First-principles data

GaAlAs2(100) surface (Pmn2_1, orthorhombic), d_slab = 8.0 Å / HSE06@PBE / conduction band minimum below the vacuum level: 3.8 eV
SnGeSi(001) surface (C2/m, monoclinic), hydrogen-terminated film, 10.6 Å thick / PBEsol / conduction band minimum below the vacuum level: 3.8 eV
Sb2Te3 (R-3m, rhombohedral), sheet, 2-layer-thick film / LDA / conduction band minimum below the vacuum level: 4.3 eV
SnGeSe2(110) surface (Cmc2_1, orthorhombic), d_slab = 8.3 Å / r2SCAN / conduction band minimum below the vacuum level: 3.8 eV
HfSSe, sheet / revTPSS (remark: doubtful) / conduction band minimum below the vacuum level: 5.1 eV
Bi2Te2Se (R-3m, rhombohedral), sheet, 1 ML / HSE06 / conduction band minimum below the vacuum level: 4.4 eV
GaAl2Sb3(11-20) surface (P3m1, trigonal), d_slab = 8.8 Å / HSE06@PBE / conduction band minimum below the vacuum level: 3.8 eV
InAl2P2As(11-20) surface (P3m1, trigonal), d_slab = 6.0 Å / HSE06@PBE / conduction band minimum below the vacuum level: 4.7 eV
orthorhombic ZnSb(100) surface (Pbca, orthorhombic), d_slab = 9.4 Å / PBE / conduction band minimum below the vacuum level: 4.0 eV
PbSi2Ge3(11-20) surface (P3m1, trigonal), d_slab = 8.3 Å / PBE / conduction band minimum below the vacuum level: 4.5 eV
Tl2AlInSe4 (I-42m), (100) surface, 4.0 Å film / PBEsol / conduction band minimum below the vacuum level: 4.5 eV
BN, tin-for-boron substitution (Sn_B) in a sheet, in-plane biaxial strain ε = +1.6%, substitution fraction 1/16 / HSE06@PBE (remark: doubtful) / conduction band minimum below the vacuum level: 4.5 eV
CuPt-ordered Ga2AsSb(11-20) surface (R3m, rhombohedral), d_slab = 10.4 Å / r²SCAN+SOC / conduction band minimum below the vacuum level: 4.2 eV
GeSnO4(010) surface (Cmmm, orthorhombic), d_slab = 6.6 Å / PBEsol / conduction band minimum below the vacuum level: 6.4 eV
cubic AlAs(110) surface, d_slab = 16.2 Å / PBE / conduction band minimum below the vacuum level: 4.3 eV; vs measured: AlAs (F-43m): electron affinity = 3.5 eV (approximate value)
CsCl-type CsBr(110) surface (Pm-3m, cubic), d_slab = 6.0 Å / r²SCAN+D3(BJ) / conduction band minimum below the vacuum level: 0.8 eV
Hg6Si2O7, zinc-for-mercury substitution (Zn_Hg) (site 2 of 2) in a sheet, doped with 16.7% zinc / PBEsol / conduction band minimum below the vacuum level: 3.6 eV
GaAlSe3(010) surface (Cm, monoclinic), d_slab = 7.6 Å / HSE06@PBE / conduction band minimum below the vacuum level: 4.1 eV
SnGe(10-10) surface (P6_3mc, hexagonal), hydrogen-terminated film, 11.1 Å thick / LDA / conduction band minimum below the vacuum level: 4.0 eV
LiSrSb(010) surface (Pnma, orthorhombic), d_slab = 9.5 Å / TPSS / conduction band minimum below the vacuum level: 1.8 eV
Al2PAs(11-20) surface (R3m, rhombohedral), d_slab = 7.9 Å / PBEsol / conduction band minimum below the vacuum level: 4.4 eV
HfZrP2I2, sheet / WC / conduction band minimum below the vacuum level: 4.3 eV
KSrCO3F (P-6m2), (11-20) surface, 7.8 Å film / r²SCAN+D3(BJ)-ATM / conduction band minimum below the vacuum level: 1.5 eV
1T-GeI2, sheet, 3-layer-thick film / PBE / conduction band minimum below the vacuum level: 3.8 eV
SnGe2Se2Te(11-20) surface (P3m1, trigonal), d_slab = 6.2 Å / HSE06@PBE / conduction band minimum below the vacuum level: 4.1 eV
NbWReS6 (Cm, monoclinic), sheet, 1 ML / PBE+D3(BJ) / conduction band minimum below the vacuum level: 4.3 eV
Ta2O5(010) surface (Pmmn, orthorhombic), d_slab = 19.5 Å / PBEsol / conduction band minimum below the vacuum level: 4.7 eV; vs measured: Ta2O5 (phase not stated): electron affinity = 3.2 eV
cubic LiI(110) surface, d_slab = 4.2 Å / LDA / conduction band minimum below the vacuum level: 2.5 eV; vs measured: LiI (Fm-3m): electron affinity = 1.4 eV
zinc-blende ZnS (F-43m), (110) surface, 9.5 Å film / HSE06 / conduction band minimum below the vacuum level: 3.1 eV; vs measured: electron affinity = 3.8 eV ((110) face, photoemission ionisation energy minus band gap)
Li2SnN2 (P-3m1), (11-20) surface, 8.1 Å film / r2SCAN / conduction band minimum below the vacuum level: 3.5 eV
AlBNAs(11-20) surface (R3m, rhombohedral), d_slab = 8.1 Å / LDA / conduction band minimum below the vacuum level: 4.4 eV
LaZnSbO, (100) film, about 8 Å thick, orientation given in the ordered crystal's axes, with phosphorus in place of the outermost antimony / WC / conduction band minimum below the vacuum level: 2.2 eV